Calculated properties

When SnZnP14 in Pnma (-1.5% uniaxial strain along [010]) is calculated with r2SCAN0, the calculated lowest direct bandgap is 2.724 eV. In the lab, unstrained SnZnP14 (Pnma) shows a band gap of 1.6 eV.
We ran evGW0@PBEsol on Ba3SSe2 in P-3m1 (-1% biaxial strain in the (11-20) plane) and found that its calculated lowest direct bandgap is 3.667 eV.
We ran HSE06 hybrid DFT on K5CuBi2 in R-3m and found that its calculated lowest direct bandgap is 0.885 eV and its hole effective mass (harmonic mean over directions) is 0.808 m₀.
We ran DFT (PBEsol) on Zn4CdSeTe4 in Cm (+2.4% shear strain between [0001] and [1-100]) (remark: doubtful: it relaxed to a cell whose proportions differ from the given one's by over 8%) and found that its calculated lowest direct bandgap is 0.323 eV.
When Na2CsAs in Fm-3m is calculated with QSGW, the calculated lowest direct bandgap is 2.119 eV.
We ran HSE06 hybrid DFT on TiHfSi2O8 in I-4m2 (on the lattice of HfSnSi2O8) and found that its calculated lowest direct bandgap is 4.111 eV.
We ran r2SCANh on In6AsP5 in P31m (+3% shear strain between [11-20] and [1-100]) and found that its calculated lowest direct bandgap is 1.364 eV.
We ran evGW0@r2SCAN on CH2Br2 in C2/c and found that its calculated lowest direct bandgap is 7.658 eV.
We ran r2SCAN meta-GGA on Ag2CeK2S4 in C2/m (-4.5% uniaxial strain along [001]) and found that its calculated lowest direct bandgap is 0.580 eV.
When ZnSnSe2 in P3m1 (at 6 GPa) is calculated with HSE06+D3(BJ), the calculated lowest direct bandgap is 0.753 eV.
We ran GW (G₀W₀@r2SCAN) on beta-antimony tetroxide in C2/c and found that its calculated lowest direct bandgap is 4.144 eV. As measured, SbO2 (Pna21) has a band gap of 3.26 eV (powder, UV-vis absorption at room temperature).
We ran WC on β-CuCNS in R3m (+1.6% uniaxial strain along [11-20]) and found that its calculated lowest direct bandgap is 2.227 eV. When CuCNS (rhombohedral beta-CuCNS, R3m) is measured, the smallest direct gap is 3.84 eV (film, UV-vis absorption).
When Ge2S3Se in Cm is calculated with optB86b-vdW, the calculated lowest direct bandgap is 1.682 eV.
We ran B3LYP on PtSnTiSe6 in P312 (at 4 GPa) and found that its calculated lowest direct bandgap is 0.768 eV.
We ran HSE06 hybrid DFT on InB3N4 in Cm and found that its calculated lowest direct bandgap is 1.489 eV.
When Ti2Br5Cl in Amm2 is calculated with r2SCAN meta-GGA, the calculated lowest direct bandgap is 0.453 eV.
We ran HSE06 hybrid DFT on Nb2CoIrSi2 in P-4m2 and found that its calculated lowest direct bandgap is 1.327 eV.
When C24H18N6 in P-1 is calculated with r2SCAN meta-GGA, the calculated lowest direct bandgap is 0.222 eV.
When C5H5NTe3 in P-1 (+2.4% biaxial strain in the (001) plane, other dimensions held) is calculated with HISS, the calculated lowest direct bandgap is 1.226 eV.
We ran HSEsol on Cu2SrGeS4 in P3_221 (+4.5% uniaxial strain along [11-20]) and found that its calculated lowest direct bandgap is 2.287 eV.
We ran HSE06 hybrid DFT on PbZrO3 in I4/m (at 5 GPa) and found that its calculated lowest direct bandgap is 2.949 eV.
We ran SCAN on Rb3Cs3Cd6AsP5 in P31m and found that its calculated lowest direct bandgap is 0.430 eV.
When ThNaKCl6 in Cm is calculated with r2SCAN meta-GGA, the calculated lowest direct bandgap is 5.327 eV.
When orthopyroxene magnesium metagermanate is calculated with rev-vdW-DF2, the calculated lowest direct bandgap is 3.162 eV. Experiment gives MgGeO3 (Pbca) an optical gap of 5.68 eV (polycrystal, 295 K, diffuse reflectance).